Calculated properties

1. TaNb2C3 in P2/m: PET-OMat-S (machine-learned potential) volume 11.4 Å³/atom
2. Ba2AlVSe6 in P4/mmm: GGA-PBE energy of formation -1.07 eV/atom
3. YZrS2 in R-3m, pressurized to 9 GPa: GGA-PBE lattice constant a 3.717 Å, lattice constant c 18.13 Å, density 5.609 g/cm³, mean distance to the nearest neighbour 2.607 Å, shortest distance from Y to its first shell of neighbours 2.662 Å, longest distance from Y to its first shell of neighbours 2.662 Å
4. ZrTa2C3 in Cmcm: GGA-PBE (remark: doubtful: it includes the strain energy of another functional's geometry) energy of formation -0.77 eV/atom
5. ZrO2 in P42/nmc, biaxially strained by +2.4% in the (001) plane, cell otherwise fixed: GGA-PBEsol lowest optical phonon at the zone centre (negative if imaginary) 25.01 cm⁻¹
6. PbHfO2S in P4/mmm, pressurized to 7.5 GPa: TASK calculated smallest direct gap 2.326 eV
7. MoSSe in P-6m2, -2.4% uniaxial deformation along [1-100]: GW (G₀W₀@PBEsol) calculated band gap 1.08 eV; vs measured: MoSSe (P3m1): band gap = 1.96 eV (film, 1 layer, 13 K, scanning tunnelling spectroscopy)
8. MnCoFe6 in Pmm2, pressurized to 12 GPa: GGA-PBEsol density of states within about 0.2 eV of the Fermi level 1.132 states/eV per atom
9. In4TeSeS2, sheet: r²SCAN (remark: doubtful) electron affinity 4.13 eV
10. SnFe3Ge2 in P-6m2, spin-restricted: GGA-PBEsol lattice constant a 4.989 Å, lattice constant c 4.119 Å, density 8.070 g/cm³, mean distance to the nearest neighbour 2.460 Å
11. MgHg4S5 in I-4: r²SCAN density 6.463 g/cm³, mean distance to the nearest neighbour 2.507 Å, lattice constant a 9.289 Å, lattice constant c 5.878 Å, mean distance from the Hg site to its 4 nearest neighbours 2.570 Å
12. Sb2Se2Te, freestanding sheet: SevenNet-0 (machine-learned potential) (remark: without LO-TO splitting) top optical phonon 174 cm-1
13. ordered Cs0.5Na0.5F in R-3m, biaxially strained by +1% in the (0001) plane: revPBE mean electron mass 0.47 m_e
14. InScO3 in P3m1: GW (G₀W₀@PBE) calculated band gap 3.35 eV
15. MgCdZn2S4 in P3m1, 20% unlike-species pairs, P3m1 ordering: r²SCAN calculated band gap 2.36 eV
16. KCrO2 in C2/m, biaxially strained by -2% in the (100) plane: GGA-PBEsol lattice constant a 5.268 Å, lattice constant b 2.989 Å, lattice constant c 6.030 Å, density 4.474 g/cm³, mean distance to the nearest neighbour 2.141 Å, shortest distance from O to its first shell of neighbours 2.006 Å
17. sinoite (Si2N2O), biaxially strained by -1.5% in the (001) plane: HSE06@PBE calculated band gap 6.75 eV
18. Fe3CoNi8 in Pmmm: MEAM (force field) shear modulus (Hill average) 92.84 GPa, Young's modulus (Hill average) 239.3 GPa
19. ordered Hf0.75Ti0.25C in Pm-3m: GGA-PBEsol density of states within about 0.2 eV of the Fermi level 0.134 states/eV per atom, shear modulus (Hill average) 190.0 GPa, Young's modulus (Hill average) 456.4 GPa, elastic constant C11 545.1 GPa, elastic constant C12 109.2 GPa, elastic constant C44 173.4 GPa
20. Co3PdTe4 in P2/m, biaxially strained by -2.4% in the (100) plane: MACE-MPA-0 (machine-learned potential) energy relative to the unstrained cell 13.67 meV/atom, mean in-plane stress, positive in tension -4.849 GPa
21. Hf2NbTi2C5 in Imm2: PET-OMat-S (machine-learned potential) volume 11.4 Å³/atom
22. NiCu2 in I4/mmm: DFT-LDA volume 10.7 Å³/atom
23. Fe2AsI, freestanding sheet, in-plane uniaxial ε = +0.5%, ⊥ shortest lattice translation: HSE (remark: doubtful: this k-mesh is coarse for a metal) work function 5.35 eV
24. SnSi7 in R3m, -1% biaxial strain in the (0001) plane: PET-OMAD-S (machine-learned potential) volume 21.3 Å³/atom